Computed values

Q: What does r²SCAN give for MgZnSeTe [Cc]?
A: The calculated band gap is 2.4 eV.

Q: What does PBE0 give for CsRbPbBrI3 [Imm2]?
A: The calculated band gap is 3.0 eV.

Task: estimate the optB88-vdW result for Mo2N [P63/mmc].
Answer: volume 12 Å³/atom
Measurements on Mo2N (I41/amd) find a volume of 11.76 Å³/atom (diffraction).

Q: What does r²SCAN give for Ti [P6/mmm] (-2.4% uniaxial strain along [1-100])?
A: The lowest optical phonon at the zone centre (negative if imaginary) is 149.7 cm⁻¹.